{"compound": "GaAl3P2Sb2", "space_group": "R3m", "method": "r2SCAN", "mean atomic volume [Å³ per atom]": 24.7}
{"compound": "LaSc2Ni", "space_group": "P4/mmm, no. 123", "method": "r²SCAN+rVV10", "mean atomic volume [Å³ per atom]": 22.5}
{"compound": "In3NSb2", "space_group": "I-4m2, no. 119", "method": "r2SCAN", "mean atomic volume [Å³ per atom]": 27.3}
{"compound": "BaAl2Se2Te2", "space_group": "Cccm, no. 66", "system": "uniaxial [100] strain of -1%", "method": "PET-OMAD-S (machine-learned potential)", "mean atomic volume [Å³ per atom]": 31.3}
{"compound": "Cd3HgZn2Te6", "space_group": "Cm", "system": "+3% biaxial strain in the (100) plane", "method": "PET-MAD-S 1.6 (machine-learned potential)", "mean atomic volume [Å³ per atom]": 33.5}
{"compound": "CuV2O6", "space_group": "P-1, no. 2", "method": "PBEsol", "mean atomic volume [Å³ per atom]": 12.7}
{"compound": "Ir3Si2Al", "space_group": "P4/mmm", "method": "HSE06", "mean atomic volume [Å³ per atom]": 13.2}
{"compound": "alpha-AgGaO2", "space_group": "R-3m, no. 166", "system": "at 10 GPa", "experimental value": "AgGaO2 (Pna21) at ambient pressure: volume = 13.59 Å³/atom (293 K, diffraction)", "method": "PET-OMat-S (machine-learned potential)", "mean atomic volume [Å³ per atom]": 11.7}
{"compound": "Ti6CO2", "space_group": "P-31m", "method": "PBEsol", "mean atomic volume [Å³ per atom]": 12.1}
{"compound": "ScYN2", "space_group": "P-3m1, no. 164", "method": "r2SCAN", "mean atomic volume [Å³ per atom]": 13.1}
{"compound": "ordered LaZnAs0.75P0.25", "space_group": "Imm2, no. 44", "method": "HSE06", "mean atomic volume [Å³ per atom]": 22.1}
{"compound": "AgCuZnSiSe4", "space_group": "I-4, no. 82", "method": "LDA", "mean atomic volume [Å³ per atom]": 21.7}
{"compound": "BaMgZrSe4", "space_group": "P4/nbm, no. 125", "system": "under biaxial strain of +1.6% in the (001) plane", "method": "r2SCAN", "mean atomic volume [Å³ per atom]": 33.5}
{"compound": "Zr2WGe2Si4", "space_group": "C222, no. 21", "method": "PET-MAD-S 1.6 (machine-learned potential)", "mean atomic volume [Å³ per atom]": 15.8}
{"compound": "Mg4IrCu", "space_group": "I422, no. 97", "method": "PET-OMAD-S (machine-learned potential)", "mean atomic volume [Å³ per atom]": 17.8}
{"compound": "InY2Ag", "space_group": "P4/mmm, no. 123", "method": "r2SCAN", "mean atomic volume [Å³ per atom]": 25.2}
{"compound": "ordered La3Al0.5In0.5C", "space_group": "Fm-3m, no. 225", "method": "r2SCAN", "mean atomic volume [Å³ per atom]": 28.7}
{"compound": "RbBeCl3", "space_group": "Cmc21", "system": "+2.4% uniaxial strain along [001]", "method": "r2SCAN", "mean atomic volume [Å³ per atom]": 27.3}
{"compound": "Ga5PN3Sb", "space_group": "Imm2, no. 44", "method": "HSE06", "mean atomic volume [Å³ per atom]": 15.8}
{"compound": "AlB2-type MgB2", "space_group": "P6/mmm", "experimental value": "volume = 9.68 Å³/atom (diffraction)", "method": "vdW-DF3-opt2", "mean atomic volume [Å³ per atom]": 9.6}
{"compound": "Hf3SnO8", "space_group": "I-42m", "method": "BEEF-vdW", "mean atomic volume [Å³ per atom]": 11.5}
{"compound": "KSrP", "space_group": "F-43m, no. 216", "method": "PBEsol", "mean atomic volume [Å³ per atom]": 32.7}
{"compound": "HfZrTiN2", "space_group": "R3m, no. 160", "method": "PET-OMAD-S (machine-learned potential)", "mean atomic volume [Å³ per atom]": 12.9}
{"compound": "CdHgZn4Se2Te4", "space_group": "C2, no. 5", "method": "Stillinger-Weber (force field)", "mean atomic volume [Å³ per atom]": 28.1}
{"compound": "BiY3Se6", "space_group": "Pm, no. 6", "method": "r²SCAN+D3(BJ)", "mean atomic volume [Å³ per atom]": 28.5}
{"compound": "Ti4PdPt3Ge4", "space_group": "P-43m, no. 215", "method": "OFR2", "mean atomic volume [Å³ per atom]": 17.3}
{"compound": "In3BN3P", "space_group": "P3m1, no. 156", "method": "HSE06", "mean atomic volume [Å³ per atom]": 14.7}
{"compound": "ordered Hf0.5Ti0.5Ni3", "space_group": "P-6m2, no. 187", "method": "AM05", "mean atomic volume [Å³ per atom]": 11.8}
{"compound": "ordered Zr0.5Ti0.5O2", "space_group": "C2, no. 5", "system": "under biaxial strain of +3% in the (001) plane", "method": "PBEsol", "mean atomic volume [Å³ per atom]": 13.1}
{"compound": "YCoSi", "space_group": "P4/nmm, no. 129", "method": "PET-OMat-S (machine-learned potential)", "mean atomic volume [Å³ per atom]": 17.4}
{"compound": "ordered Ca3Mg0.5Cd1.5Ga", "space_group": "I4mm, no. 107", "method": "LDA", "mean atomic volume [Å³ per atom]": 25.2}
{"compound": "CuAuCdGeS3Te", "space_group": "P1", "method": "HSE06", "mean atomic volume [Å³ per atom]": 23.4}